{"compound": "Mn5Ge3", "space_group": "Im-3m", "expt.": "Mn5Ge3 (hexagonal D8_8 (Mn5Si3 type), P63/mcm): ordered moment = 2.82 μB (single crystal, for Mn, 2 K, isothermal dc magnetization)", "method": "DFT (r2SCAN)", "density of states within about 0.4 eV of the Fermi level [states/eV per atom]": 0.737, "spin polarisation near the Fermi level [%]": -31.03, "largest spin moment on one atom [μB]": 3.644}
{"compound": "HfZr2AlN", "space_group": "No. 63", "method": "DFT-LDA", "density of states within about 0.4 eV of the Fermi level [states/eV per atom]": 0.600}
{"compound": "Au6Zn8Ga", "space_group": "No. 148", "method": "DFT (r2SCAN)", "density of states within about 0.4 eV of the Fermi level [states/eV per atom]": 0.250}
{"compound": "SrMgZnGa2", "space_group": "No. 119", "system": "Ge(Ga) center, 1/10 substitution", "method": "hybrid DFT (HSE06)", "density of states within about 0.4 eV of the Fermi level [states/eV per atom]": 0.327}
{"compound": "MgNbPd6", "space_group": "No. 123", "system": "neutral Mg(Nb) center, calculated in a cell of 32 atoms", "method": "DFT (PBEsol)", "density of states within about 0.4 eV of the Fermi level [states/eV per atom]": 0.697}
{"compound": "Mg2Pd", "space_group": "No. 141", "method": "MS-PBEl", "density of states within about 0.4 eV of the Fermi level [states/eV per atom]": 0.388}
{"compound": "Au4In10Bi", "space_group": "P-1", "system": "neutral B interstitial, 30-atom cell", "method": "DFT-LDA", "density of states within about 0.4 eV of the Fermi level [states/eV per atom]": 0.369}
{"compound": "Zr3InN2", "space_group": "No. 194", "system": "neutral V(N) center, calculated in a cell of 36 atoms", "method": "hybrid DFT (HSE06)", "density of states within about 0.4 eV of the Fermi level [states/eV per atom]": 0.389}
{"compound": "ScCoZn", "space_group": "P31m", "system": "Pt substituting for Co (next to 6 Sc and 3 Zn), 1 in 9", "method": "DFT-LDA", "density of states within about 0.4 eV of the Fermi level [states/eV per atom]": 0.759}
{"compound": "V3Cr5", "space_group": "Im-3m", "system": "neutral V-on-Cr antisite (next to 8 Cr), 32-atom cell", "method": "DFT (PBEsol)", "density of states within about 0.4 eV of the Fermi level [states/eV per atom]": 0.805}
{"compound": "Sc8Ir2Cu3AuIn2", "space_group": "No. 6", "method": "DFT (PBEsol)", "density of states within about 0.4 eV of the Fermi level [states/eV per atom]": 0.648, "highest zone-centre vibration of the computed cell [cm⁻¹]": 265.8, "energy of mixing from Sc4IrCu2In and Sc4IrAu2In in the R-3m structure [meV/atom]": 0.694}
{"compound": "Hf9In2Al", "space_group": "No. 123", "system": "neutral Al(In) center, calculated in a cell of 24 atoms", "method": "DFT (PBEsol)", "density of states within about 0.4 eV of the Fermi level [states/eV per atom]": 0.808}
{"compound": "Hf5Ta2C7", "space_group": "No. 2", "system": "neutral B(i) center, calculated in a cell of 28 atoms", "method": "v2-sregTM", "density of states within about 0.4 eV of the Fermi level [states/eV per atom]": 0.226}
{"compound": "Zn7Al", "space_group": "No. 187", "system": "In(Zn) center (site 3 of 3), 1/21 substitution", "method": "DFT-LDA", "density of states within about 0.4 eV of the Fermi level [states/eV per atom]": 0.263}
{"compound": "Mg2Au4AgZn", "space_group": "No. 123", "system": "neutral Au(Ag) center, calculated in a cell of 32 atoms", "method": "hybrid DFT (HSE06)", "density of states within about 0.4 eV of the Fermi level [states/eV per atom]": 0.238}
{"compound": "MgVRuCo", "space_group": "F-43m", "system": "neutral Ru vacancy, 32-atom cell", "method": "r2SCAN+rVV10", "remark": "doubtful: the average over energy may be far from the value at the Fermi level itself, and can even change the other way", "density of states within about 0.4 eV of the Fermi level [states/eV per atom]": 0.442}
{"compound": "Zr4Ga2BC", "space_group": "No. 10", "method": "hybrid DFT (HSE06)", "density of states within about 0.4 eV of the Fermi level [states/eV per atom]": 0.392}
{"compound": "Sr2AgGe2", "space_group": "C2/m", "system": "neutral C interstitial, 30-atom cell", "method": "hybrid DFT (HSE06)", "density of states within about 0.4 eV of the Fermi level [states/eV per atom]": 0.264}
{"compound": "GaSnTe", "space_group": "C2/m", "method": "TASK", "density of states within about 0.4 eV of the Fermi level [states/eV per atom]": 0.068}
{"compound": "Sr2PdPt3Sb4", "space_group": "No. 115", "system": "neutral Pd(Sb) center (site 3 of 3), calculated in a cell of 30 atoms", "method": "r2SCAN+SOC", "density of states within about 0.4 eV of the Fermi level [states/eV per atom]": 0.448}
{"compound": "Sc3ZrO", "space_group": "Pm-3m", "system": "neutral Sc interstitial, 35-atom cell", "method": "DFT (r2SCAN)", "density of states within about 0.4 eV of the Fermi level [states/eV per atom]": 1.050}
{"compound": "Ca2Ni4AlSi3", "space_group": "No. 21", "system": "Sb(Si) center (4-fold site), 1/9 substitution", "method": "OFR2", "density of states within about 0.4 eV of the Fermi level [states/eV per atom]": 0.596}
{"compound": "luzonite (Cu3AsS4)", "system": "Au(As) center, 1/4 substitution", "method": "optB88-vdW", "density of states within about 0.4 eV of the Fermi level [states/eV per atom]": 0.420}
{"compound": "Hf3Pd3Zn2", "space_group": "P63/mcm", "method": "HSEsol", "remark": "doubtful: the average over energy may be far from the value at the Fermi level itself, and can even change the other way", "density of states within about 0.4 eV of the Fermi level [states/eV per atom]": 0.509}
{"compound": "Ba7Al10", "space_group": "No. 166", "system": "Ge(Al) center (site 2 of 3), 1/20 substitution", "method": "BEEF-vdW", "density of states within about 0.4 eV of the Fermi level [states/eV per atom]": 0.512}
{"compound": "W2V2S7Se", "space_group": "No. 8", "system": "neutral Vac(V) center (site 1 of 2), calculated in a cell of 24 atoms", "method": "r2SCAN+D3(BJ)", "remark": "doubtful: the cell, or its vacuum, may be too small for this result", "density of states within about 0.4 eV of the Fermi level [states/eV per atom]": 0.189, "spin polarisation near the Fermi level [%]": 22.56, "net spin moment of the cell [μB]": 1.05, "largest spin moment on one atom [μB]": 0.638}
{"compound": "Zr3Pt2AuAl3", "space_group": "No. 157", "system": "Fe(Pt) center, 1/6 substitution", "method": "hybrid DFT (HSE06)", "density of states within about 0.4 eV of the Fermi level [states/eV per atom]": 0.282}
{"compound": "Y3PdZn3Si2", "space_group": "No. 157", "system": "neutral V(Y) center, calculated in a cell of 27 atoms", "method": "DFT-LDA", "density of states within about 0.4 eV of the Fermi level [states/eV per atom]": 0.462}
{"compound": "Au2Cu13", "space_group": "No. 2", "system": "Li(Au) center, 1/4 substitution", "method": "HISS", "density of states within about 0.4 eV of the Fermi level [states/eV per atom]": 0.222}
{"compound": "LuAuAl", "space_group": "P31m", "method": "DFT (r2SCAN)", "density of states within about 0.4 eV of the Fermi level [states/eV per atom]": 0.459}
{"compound": "Ti2In5", "space_group": "No. 127", "system": "Hg(In) center (site 1 of 2), 1/20 substitution", "method": "DFT (r2SCAN)", "density of states within about 0.4 eV of the Fermi level [states/eV per atom]": 0.656}
{"compound": "Sc2InAlC", "space_group": "No. 123", "system": "Ga(In) center, 1/6 substitution", "method": "hybrid DFT (HSE06)", "density of states within about 0.4 eV of the Fermi level [states/eV per atom]": 0.159}